DFT results

- orthorhombic LaSeBr (#62), (010) surface plane, 4.5 Å thick: PBE electron affinity 3.35 eV
- auricupride (Cu3Au): WC volume 12.9 Å³/atom; vs observed: volume 13.08 Å³/atom (diffraction)
- CsNiCl3-type caesium cadmium bromide: r2SCAN volume 35.2 Å³/atom; vs observed: CsCdBr3 (P63mc): volume 34.87 Å³/atom (293 K, diffraction)
- A15 Mo3Al (Pm-3n), neutral Al vacancy, 32-atom cell, Mo-rich: PBEsol defect formation energy 2.90 eV
- rhombohedral Ge3Si (#160), (11-20) surface plane, 7.9-Å-thick slab passivated with hydrogen: PBE+D3 ionization energy 4.42 eV
- B2Al3P4As (R3m): r2SCAN lattice constant a 3.636 Å, lattice constant c 45.68 Å
- orthorhombic Hf2Ti2NbC3N2 (#44): PBE (remark: doubtful: it includes the strain energy of another functional's geometry) energy of formation -1.18 eV/atom
- Zr3S4Se2, neutral Se vacancy in a sheet, calculated in a cell of 27 atoms: HSE06 (remark: doubtful) net spin moment of the cell 2 μB